{"formula": "monoclinic Ba3NCl3", "sg": "C2/m", "xc": "hybrid DFT (HSE06)", "computed band gap [eV]": 2.6}
{"formula": "tetragonal Zn3AgNi2", "sg": "P4/mmm", "xc": "DFT (r2SCAN)", "computed band gap [eV]": 0.0}
{"formula": "orthorhombic CH5MnO4P", "sg": "Pnma", "xc": "hybrid DFT (HSE06)", "computed band gap [eV]": 5.1}
{"formula": "HgIn2PaI6", "sg": "R3", "xc": "r2SCAN+rVV10", "computed band gap [eV]": 1.1}
{"formula": "LiAsSe2", "sg": "Cc", "experiment": "band gap 1.06 eV (powder)", "xc": "hybrid DFT (HSE06)", "computed band gap [eV]": 1.3}
{"formula": "hexagonal YK3Si2O7", "sg": "P6_3/mmc", "xc": "hybrid DFT (HSE06)", "computed band gap [eV]": 5.2}
{"formula": "monoclinic TiMn2Li3Se6", "sg": "C2/m", "xc": "hybrid DFT (HSE06)", "computed band gap [eV]": 0.0}
{"formula": "monoclinic UPaO5", "sg": "C2/c", "xc": "hybrid DFT (HSE06)", "computed band gap [eV]": 3.5}
{"formula": "triclinic SnRbSeS2", "sg": "P-1", "xc": "hybrid DFT (HSE06)", "computed band gap [eV]": 2.1}
{"formula": "monoclinic AuCs4I2Br", "sg": "P2/m", "xc": "hybrid DFT (HSE06)", "computed band gap [eV]": 4.0}
{"formula": "tetragonal Rh2CoFe", "sg": "P4/mmm", "xc": "DFT (r2SCAN)", "computed band gap [eV]": 0.0}
{"formula": "orthorhombic Sn3TiO8", "sg": "Immm", "xc": "hybrid DFT (HSE06)", "computed band gap [eV]": 3.8}